Simulation summary

r2SCAN+SOC predicts that a (100)-oriented MgPtIn surface (#107) (5.2 Å thick film) has a work function φ of 4.1 eV. GGA-PBEsol gives a (10-11)-oriented Sr6Pt2Au surface (#162) (9.5 Å thick film) a surface energy of 0.5 J/m2. vdW-DF2 gives a 2D form of Ga2SeS (#44) (1 layer thick) an electron band mass of 0.20 m_e. PET-OMat-S (machine-learned potential) predicts that the (010) surface of Mg2Ag3In (Cmmm) (6.9 Å film) has a surface energy of 0.6 J/m2. r2SCAN+SOC predicts that a (100)-oriented CaZrP surface (#129) (10.3 Å thick film) (remark: doubtful: it includes the strain energy of another functional's geometry) has a surface energy of 1.3 J/m2. MS1 gives substitutional cadmium on the antimony site (8-fold site) in YbMnSb2 (#129) (site fraction 1/16) (remark: doubtful: it includes the strain energy of another functional's geometry) a substitution energy E_sub of 0.4 eV. PET-OMat-S (machine-learned potential) predicts that ZrTaW4 (#186) has an enthalpy of formation of 0.0 eV atom⁻¹. HSE gives a (11-20)-oriented dihafnium sulfide surface (#194) (5.0 Å thick film) an electronic DOS in a window of about ±0.2 eV centered on the Fermi energy of 0.601 states/eV per atom. HSE12s predicts that a (100)-oriented Sc4TiO4Se4 surface (#12) (19.7 Å thick film) has an ionization potential (IP) of 4.0 eV. TPSS gives a neutral Ca interstitial in CaC6 (P63/mmc) (42-atom cell) (remark: doubtful: the cell, or its vacuum, may be too small for this result) an electronic DOS in a window of about ±0.4 eV centered on the Fermi energy of 0.185 states/eV per atom. WC predicts that TiMo (#221) (remark: doubtful: it includes the strain energy of another functional's geometry) has a ΔE_mix vs. Im-3m Mo and Im-3m Ti of -105.0 meV/atom. r2SCAN+rVV10 gives substitutional iron on the cobalt site (site 2 of 2) in RhCo2Ni3Al6 (#38) (site fraction 1/4) an electronic DOS in a window of about ±0.4 eV centered on the Fermi energy of 0.439 states/eV per atom. r²SCAN gives substitutional titanium on the hafnium site in CaHfIr (#129) (site fraction 1/8) a substitution energy E_sub of 0.2 eV. r2SCAN-L gives ZrRuPdGa (I-4m2) an electronic DOS in a window of about ±0.4 eV centered on the Fermi energy of 0.354 states/eV per atom. LDA gives BaMgBiH (#156) a calculated minimum direct band gap of 1.527 eV. HSE predicts that ScInGaAlO6 (R3) has a volume per atom of 10 Å^3/atom. r²SCAN predicts that CaAgCuSi2 (#119) has an electronic DOS in a window of about ±0.2 eV centered on the Fermi energy of 0.272 states/eV per atom. LDA gives Na5InO4 (#59) (remark: doubtful: it includes the strain energy of another functional's geometry) an enthalpy of formation of -1.6 eV atom⁻¹. r2SCAN+rVV10 predicts that substitutional bismuth on the selenium site in Ge2SSe (#156) (site fraction 1/9) (remark: doubtful: it includes the strain energy of another functional's geometry) has a substitution energy E_sub of 1.3 eV. r²SCAN gives substitutional iron on the vanadium site in B2 VRu (6.25% Fe doping) an electronic DOS in a window of about ±0.4 eV centered on the Fermi energy of 0.954 states/eV per atom, a DOS spin polarization near EF of 51.55 %, a total spin magnetic moment of the cell of 14.3 Bohr magnetons and a largest atomic spin magnetic moment of 3.206 Bohr magnetons. r²SCAN predicts that the (100) surface of LaSe2 (Immm) (8.6 Å film) has a calculated band gap Eg of 0.9 eV. In the lab, LaSe2 (P21/c) shows a band gap of 1.06 eV (film, optical transmission). mTASK predicts that substitutional niobium on the molybdenum site in Ni2Mo3O8 (#186) (site fraction 1/6) has a largest atomic spin magnetic moment of 1.746 Bohr magnetons. HSE predicts that Cr substituting for Mo in NbMoGe4 (C2/m) (1 in 6) (remark: doubtful: a missing or small moment may come from starting with too little spin, or none) has a substitution energy E_sub of 2.0 eV. LDA gives W4Mo2C3 (#8) an electronic DOS in a window of about ±0.2 eV centered on the Fermi energy of 0.599 states/eV per atom.